Calculated properties

Task: estimate the GGA-PBEsol result for Pb2Ge3C (Cm, monoclinic).
Answer: formation energy from the elements 0.58 eV per atom

Task: estimate the PBEsol+D4 result for CeP5 (P21/m) (remark: doubtful: it includes the strain energy of another functional's geometry).
Answer: formation energy from the elements -0.57 eV per atom

Task: estimate the N12 result for Sn2InPd4Sb (Pmm2, orthorhombic).
Answer: formation energy from the elements -0.54 eV per atom

Q: What does MACE-MPA-0+D3(BJ) (machine-learned potential) give for CdHg3MgTe5 (R3m)?
A: The formation energy from the elements is -0.28 eV per atom.

Q: What does LDA give for Co5Rh (C2/m, monoclinic) (remark: doubtful: it includes the strain energy of another functional's geometry)?
A: The formation energy from the elements is 0.07 eV per atom.

Q: What does LDA give for Pb2CdBr6 (P-31m) (remark: doubtful: it includes the strain energy of another functional's geometry)?
A: The formation energy from the elements is -1.12 eV per atom.

Q: What does GGA-PBEsol give for Co4ZnGa3 (R-3m)?
A: The formation energy from the elements is -0.29 eV per atom.

Task: estimate the mBEEF result for PbFeTeO6 (P-31c, trigonal) (remark: doubtful: it includes the strain energy of another functional's geometry).
Answer: formation energy from the elements -1.38 eV per atom

Task: estimate the TPSS result for ZrO2 (zirconia) (Pbca, orthorhombic) (remark: doubtful: it includes the strain energy of another functional's geometry).
Answer: formation energy from the elements -3.46 eV per atom
In the lab, ZrO2 (phase not stated) shows a formation enthalpy of -260 kcal/mol.

Task: estimate the r²SCAN result for TlCs2Cl5 (I4mm, tetragonal).
Answer: formation energy from the elements -1.62 eV per atom

Q: What does r²SCAN give for Al2MgSe2S2 (P-4, tetragonal)?
A: The formation energy from the elements is -1.29 eV per atom.

Q: What does GGA-PBEsol give for HfRh (Pmma)?
A: The formation energy from the elements is -0.82 eV per atom.
Measurements on HfRh (Pm-3m) find a formation enthalpy of -191.6 kJ/mol, or -0.9929 eV/atom (experimental value quoted from Topor and Kleppa).